Simulation summary

Compound	Symmetry	System	Theory	Remark	Result	measured
SnGe	P3m1	+1.2% biaxial strain in the (0001) plane	PET-OMat-S (machine-learned potential)	-	strain energy per atom 2.681 meV per atom; mean in-plane stress σ∥ (positive = tensile) 1.141 GPa	-
orthorhombic Nb2MoN3	Immm	-	MACE-MPA-0 (machine-learned potential)	without LO-TO splitting	highest Γ-point phonon frequency 563 cm⁻¹	-
TaNb	Cmmm	on the lattice of TaW	DFT (r2SCAN)	-	N(E) within ~0.2 eV of EF 1.244 states/eV per atom; mean carrier speed at the Fermi energy 5.911 10⁵ m/s	-
La3TiO6	P-62m	-	DFT (r2SCAN)	-	calculated density 4.601 g cm⁻³; average nearest-neighbour interatomic distance 2.135 Å; lattice parameter a 7.301 Å; c-axis length 4.382 Å; mean bond length between the La site and its 5 nearest neighbours 2.390 Å	-
Janus SnSSe	P3m1	+1% biaxial strain parallel to (0001)	PET-OMAD-S+D3(BJ) (machine-learned potential)	-	average volume per atom 22.4 A^3/atom	-
Cd2Mg2S3Te	Pmmm	-	DFT (PBEsol)	-	average volume per atom 20.8 A^3/atom	-
tetragonal LaFeSi	P4/nmm	[110] axis strained uniaxially by -1%	MACE-MPA-0 (machine-learned potential)	-	lowest zone-centre optic mode frequency (negative when imaginary) 84.08 cm⁻¹	-
tetragonal ScHF2	P4/mmm	-	GW (G₀W₀@LDA)	-	computed minimum direct band gap 6.806 eV	-
rhombohedral PdGeO2	R-3m	+2.4% biaxial strain parallel to (0001)	DFT (LDA)	-	N(E) within ~0.2 eV of EF 0.585 states/eV per atom; mean carrier speed at the Fermi energy 2.782 10⁵ m/s	-
β-Zn2P2O7	C2/m	-	SCAN	-	computed minimum direct band gap 4.675 eV	-
SnSi2O6	C222	-	SevenNet-0 (machine-learned potential)	-	average volume per atom 16.6 A^3/atom	-
rhombohedral Co4GaGe3	R3	-2% biaxial strain parallel to (11-20)	CHGNet 0.3.0 (machine-learned potential)	-	strain energy per atom 4.840 meV per atom; mean in-plane stress σ∥ (positive = tensile) -3.126 GPa	-
orthorhombic LiFeNbO4	Imma	-	revPBE	-	net magnetization 0.57 μ_B/atom	-
CaF2-type NiSi2	-	[111] axis strained uniaxially by -1%	DFT (LDA)	without LO-TO splitting	highest Γ-point phonon frequency 352 cm⁻¹	-
antipolar orthorhombic HfO2	-	-	HSE06@PBE	-	computed minimum direct band gap 5.859 eV	HfO2 (monoclinic, P21/c): smallest direct gap 5.61 eV (powder, 300 K, diffuse reflectance)
tetragonal HfZrO4	I41/a	-	DFT (LDA)	doubtful: it includes the strain energy of another functional's geometry	total-energy difference E − E_Pban -0.490 meV per atom	-
Nb2C	Pnma	+1.5% biaxial strain in the (001) plane	PET-OMAD-S (machine-learned potential)	-	average volume per atom 14.0 A^3/atom	-
Ti2NP	R-3m	-	RPBE	-	N(E) within ~0.2 eV of EF 0.409 states/eV per atom; mean carrier speed at the Fermi energy 2.778 10⁵ m/s	-
cubic Sr6N2BiAs	Fm-3m	constrained to the Sr6N2BiSb lattice	DFT (r2SCAN)	-	Poisson's ratio νH in the Hill approximation 0.161; aggregate compressional wave velocity VP 4.430 km s⁻¹; vt (polycrystal) 2.816 km s⁻¹; θD from elastic constants 302.4 K	-
thortveitite-type Zn2V2O7	-	+2% biaxial strain parallel to (010)	SevenNet-l3i5 (machine-learned potential)	-	average volume per atom 12.9 A^3/atom	unstrained Zn2V2O7 (C2/m): volume 12.71 Å³/atom (diffraction)
Mn2PtNi5	P4/mmm	-	AM05	-	E_f -0.13 eV atom⁻¹	-
trigonal PtGeSb2Te5	P3m1	-0.75% biaxial strain parallel to (0001)	rev-vdW-DF2	-	average volume per atom 28.0 A^3/atom	-
MnBiSbTe4	-	2D sheet, both in-plane lattice constants changed by +3.6%	DFT (PBE)	-	net magnetization 0.71 μ_B/atom	-
K2CaC2O6	R-3m	-0.5% biaxial strain in the (0001) plane	DFT (PBE)	-	strain perpendicular to the (0001) plane 0.508 %	-
InGaP2	P3m1	P3m1 order with 38% unlike pairs	DFT (r2SCAN)	doubtful: it includes the strain energy of another functional's geometry	ΔE relative to the P3m1 ordered structure (25% unlike pairs) 0.116 meV per atom	-
monoclinic Mo3Ru3P2	Pm	at 2 GPa	DFT (LDA)	-	N(E) within ~0.2 eV of EF 0.770 states/eV per atom	-
CdI2-type MgBr2	-	+0.5% biaxial strain parallel to (0001)	PBE+D3(BJ)	doubtful	birefringence Δn (ne − no) -0.093	-
trigonal NiZnSn2	P-3m1	-1.5% biaxial strain parallel to (11-20)	PET-OMat-S (machine-learned potential)	-	strain energy per atom 3.639 meV per atom; mean in-plane stress σ∥ (positive = tensile) -2.022 GPa	-
monoclinic Li4NiPdAs4	C2/m	-1% biaxial strain parallel to (001)	PET-OMAD-S (machine-learned potential)	-	strain energy per atom 0.719 meV per atom; mean in-plane stress σ∥ (positive = tensile) -0.704 GPa	-
rhombohedral MgGeN2	R-3m	constrained to the MgSnN2 lattice	PBE0@PBE	-	computed minimum direct band gap 2.567 eV	MgGeN2 (Pna21): band gap 4.28 eV (film, optical transmittance)
trigonal RbLiS2	P3m1	-	DFT (PBE)	-	electron band mass 0.51 m0	-
cubic MgO	Fm-3m	-	WC	-	computed energy gap 4.38 eV	band gap 8.0 eV (probably optical gap)